In experiments on Cs3Cu8Se6 (C2/m), the volume is 22.98 Å³/atom (diffraction). At the r²SCAN+rVV10 level, Cs3Cu8Se6 (C2/m) shows a volume of 21.9 Å³/atom.

At the PBE level, BaLaAuSn (F-43m) shows a volume of 32.3 Å³/atom.

According to r2SCAN, ordered Zr0.5Ti0.5O2 (I-4m2) has a volume of 12.9 Å³/atom.

At the r²SCAN+U level, Li2V2O5(SO4) (Fmm2) (spin-paired calculation) shows a volume of 13.0 Å³/atom.

According to PBE, Zr2AsO2 (P63/mmc) has a volume of 15.1 Å³/atom.

According to r²SCAN+rVV10, BaFe2Ge2 (I4/mmm) has a volume of 21.1 Å³/atom.

At the PBE0 level, KB2F7 (R-3m) shows a volume of 22.0 Å³/atom.

At the r2SCAN level, Mn3Ni3Ga2 (P-6m2) shows a volume of 12.6 Å³/atom.

When YCo5 (P6/mmm) is measured, the volume is 14.06 Å³/atom (diffraction). At the r2SCAN level, YCo5 (Cmmm) shows a volume of 13.9 Å³/atom.

Measurements on Mn3O4 (I41/amd) find a volume of 11.25 Å³/atom (295 K, diffraction). According to r2SCAN, manganese(II,III) oxide (Mn3O4) (Cmmm) has a volume of 11.1 Å³/atom.

In the lab, Mg(OH)2 (P-3m1) shows a volume of 8.15 Å³/atom (diffraction). According to vdW-DF-cx, magnesium hydroxide (Mg(OH)2) (Pmn21) has a volume of 8.7 Å³/atom.

According to PBE, LiCoGaH5 (P4/nmm) has a volume of 7.3 Å³/atom.

At the r2SCAN level, SiHS (R-3) shows a volume of 25.4 Å³/atom.

According to r²SCAN+U, TlCa2MnO5 (Ima2) has a volume of 12.7 Å³/atom.

At the r²SCAN+rVV10 level, silicon arsenide (SiAs) (P-3m1) shows a volume of 22.9 Å³/atom.

In experiments on InSeI (I41/a), the volume is 36.45 Å³/atom (diffraction). According to r²SCAN+rVV10, indium selenoiodide (InSeI) (P3m1) has a volume of 34.4 Å³/atom.

According to r²SCAN+rVV10, Tl8Sb3S9 (Cm) has a volume of 28.2 Å³/atom.

At the r2SCAN level, Lu2CoGe2 (C2/m) shows a volume of 18.3 Å³/atom.

According to r2SCAN, RbTi(SO4)2 (C2/m) has a volume of 15.9 Å³/atom.

At the r²SCAN+U level, CsMo2O2(PO4)(P2O7) (P21) shows a volume of 15.8 Å³/atom.

According to r²SCAN+rVV10, PbMn2O3(CO3) (R3) has a volume of 11.7 Å³/atom.

According to r²SCAN+D4, PH2F3 (P1) has a volume of 11.8 Å³/atom.

At the r²SCAN+rVV10 level, Na2AgHgCl6 (P21/c) shows a volume of 23.7 Å³/atom.

According to r²SCAN+rVV10, YPd2Sb (Fm-3m) has a volume of 19.1 Å³/atom.